DFT results

## ordered In0.75Ga0.25S [Cm]
r2SCAN results
magnetic moment per atom: 0.00 μB/atom

## calcium titanium silicate (CaTiSiO5) [C2/c]
r2SCAN results
density: 3.54 g cm⁻³
E_hull (compound itself excluded from the hull): -28 meV/atom
cohesive energy: 6.53 eV atom⁻¹
lab value: density = 3.5 g/cm³ (titanite)

## PdPtBr4 [C2/c]
r2SCAN+rVV10 results
average volume per atom: 25.4 Å³ per atom

## Cs2Sr(O2)2 [Fddd]
r2SCAN results
E_f: -1.56 eV atom⁻¹

## Mg2FeO4 [C2/c]
r2SCAN+U results
average volume per atom: 10.5 Å³ per atom

## CuPd2F6 [P42/mnm]
r2SCAN results
remark: the magnetic order is undecided
magnetic moment per atom: 0.00 μB/atom

## Ca2SCl2 [P-3m1]
r2SCAN+rVV10 results
computed band-gap energy: 4.06 eV

## NiAs-type magnesia [P63/mmc], non-spin-polarized
r2SCAN results
average volume per atom: 9.4 Å³ per atom
lab value: MgO (Fm-3m): volume = 9.44 Å³/atom (diffraction)

## GaTaF6 [R-3]
r2SCAN results
average volume per atom: 17.7 Å³ per atom

## NSF [P1]
r2SCAN+rVV10 results
average volume per atom: 17.1 Å³ per atom

## Fe8N7 [R-3m]
r2SCAN results
average volume per atom: 10.9 Å³ per atom

## LiRhPtZn [F-43m]
r2SCAN results
E_f: -0.45 eV atom⁻¹